First-principles data

DFT (r2SCAN) run on Zr₂GaP [#63] finished: V/N = 19.0 A^3/atom
DFT (LDA) run on CuGa₄AlTe₈ [#111] finished: V/N = 28.3 A^3/atom
DFT-PBEsol run on Cd₂GeSiAsP₃ [#1] finished: V/N = 22.2 A^3/atom
hybrid DFT (HSE06) run on Sr₂LiSi [#38] (remark: doubtful: it includes the strain energy of another functional's geometry) finished: formation enthalpy = -0.19 eV per atom
BEEF-vdW run on Al₂SeSI₂ [#2] finished: softest optical mode frequency at q = 0 (negative if unstable) = 17.64 cm^-1
DFT-PBEsol run on ScRhCu₂ [#139] finished: D(E) averaged from about 0.2 eV below to about 0.2 eV above E_F = 0.304 states/eV per atom, Fermi-surface average of v_F = 4.612 10⁵ m/s, G_Hill = 66.31 GPa, Young's modulus (Voigt–Reuss–Hill average) = 173.9 GPa, single-crystal elastic constant C11 = 211.6 GPa, single-crystal elastic constant C12 = 144.5 GPa
MACE-MPA-0 (machine-learned potential) run on BaMgZn₂ [#38] finished: B_0 = 24 GPa
HSE06+BSE run on AlB₃N₄ [#215], pressurized to 4 GPa finished: index of refraction at 589 nm (excitons included) = 2.143
EAM (force field) run on Mg₃Zr₂ [#166], +3% (0001) biaxial strain, out-of-plane dimension fixed (remark: without LO-TO splitting) finished: highest phonon wavenumber at q = 0 (without LO–TO splitting) = 243 cm^-1
DD-RSH-CAM run on LaRhH₆ [#166] finished: calculated smallest valence-to-conduction band gap at the same k-point = 3.351 eV
DFT (r2SCAN) run on Zr₂NbCo₂ [#71] finished: softest optical mode frequency at q = 0 (negative if unstable) = 120.9 cm^-1
DD-r²SCANH run on Li₂MgCdAs₂ [#115] finished: calculated smallest valence-to-conduction band gap at the same k-point = 1.780 eV
DFT-PBEsol run on Rb2ZnGeTe4 [I-42m] finished: V/N = 32.8 A^3/atom
PET-OMat-S (machine-learned potential) run on Zr6CuSn [Pm-3] finished: G_Hill = 48.23 GPa, Young's modulus (Voigt–Reuss–Hill average) = 124.6 GPa, single-crystal elastic constant C11 = 207.5 GPa, single-crystal elastic constant C12 = 45.91 GPa, single-crystal elastic constant C44 = 33.69 GPa, Hill-averaged Poisson ratio = 0.292
DD-r²SCANH run on Au2HfCl2Br4 [C2/m], on the lattice of Tl2HfCl2Br4 finished: calculated band gap E_g = 3.04 eV
hybrid DFT (HSE06) run on Zn2SiO4-III [Pnma], +3% shear strain between [001] and [010] finished: calculated smallest valence-to-conduction band gap at the same k-point = 4.653 eV, strain energy per atom = 1.583 meV/atom, τ = 1.347 GPa [experiment: unstrained Zn2SiO4 (willemite, R-3): band gap 5.4 eV]
hybrid DFT (HSE06) run on MgAuO₂ [#12] finished: calculated band gap E_g = 1.57 eV
rSCAN run on IrPdCuGa [F-43m], -1% biaxial strain in the (001) plane finished: D(E) averaged from about 0.2 eV below to about 0.2 eV above E_F = 0.325 states/eV per atom, Fermi-surface average of v_F = 6.058 10⁵ m/s, strain energy per atom = 1.605 meV/atom, average in-plane stress (tensile positive) = -1.818 GPa
DFT (r2SCAN) run on YAgGa [#187] finished: D(E) averaged from about 0.4 eV below to about 0.4 eV above E_F = 0.434 states/eV per atom, Drude ħω_p (rms average over x, y and z) = 3.473 eV, in-plane Drude plasma frequency = 3.285 eV, free-carrier plasma energy in the c direction = 3.821 eV, ⟨ρλ⟩ (orientational average) = 24.34 10⁻¹⁶ Ω m², (ρλ)_ab = 30.05 10⁻¹⁶ Ω m²
optB88-vdW run on AuCuGa₂Te₄ [#121] finished: calculated band gap E_g = 0.00 eV
HSEsol run on Y3SbS2 [Immm] finished: V/N = 23.2 A^3/atom
HSEsol run on HfRuCoSi [#216] finished: calculated band gap E_g = 0.00 eV
DFT (r2SCAN) run on antiperovskite Fe₃PdN (remark: without LO-TO splitting) finished: highest phonon wavenumber at q = 0 (without LO–TO splitting) = 681 cm^-1
DFT (r2SCAN) run on tetragonal silicon disulfide [#122], uniaxially strained by -0.5% along [100] finished: c lattice constant = 8.727 angstrom, calculated density = 2.299 g/cm³, mean nearest-neighbour distance = 2.135 angstrom, minimum distance from Si to its nearest neighbors = 2.135 angstrom, first-shell Si bond distance (max.) = 2.136 angstrom, strain averaged over the two transverse directions = 0.082 % [experiment: unstrained SiS2 (I-42d): a = 5.42, c = 8.718 Å (diffraction); unstrained SiS2 (orthorhombic, Ibam): density 2.02 g/cm³]
MACE-MPA-0 (machine-learned potential) run on ZrWVN₂ [#9] finished: formation enthalpy = -0.88 eV per atom
HSE06+D3(BJ) run on HfZrSe₂Te₂ [#164], +1% (0001) biaxial strain finished: V/N = 26.1 A^3/atom
DFT (r2SCAN) run on Na₂LaScTe₄ [#10] finished: static dielectric constant ε_0 = 17.3
DFT-PBEsol run on RbLiGa₂S₄ [#82] finished: V/N = 23.2 A^3/atom
DFT-PBEsol run on D022 WNi₃ finished: room-temperature resistivity = 20.9 μΩ cm
DFT (r2SCAN) run on AlB₅N₆ [#156], pressurized to 5 GPa finished: softest optical mode frequency at q = 0 (negative if unstable) = 162.5 cm^-1, directionally averaged lattice thermal conductivity κ_L at 300 K = 235.0 W/mK, 300 K lattice thermal conductivity (LTC) transverse to the c axis = 303.5 W/mK, average lattice thermal conductivity of the isotopically pure crystal at 300 K = 297.6 W/mK
r²SCAN+SOC run on La2PtTe [R-3m] finished: D(E) averaged from about 0.2 eV below to about 0.2 eV above E_F = 0.469 states/eV per atom, Fermi-surface average of v_F = 2.519 10⁵ m/s
DFT-PBEsol run on MoCuAl [#129] (remark: without LO-TO splitting) finished: highest phonon wavenumber at q = 0 (without LO–TO splitting) = 312 cm^-1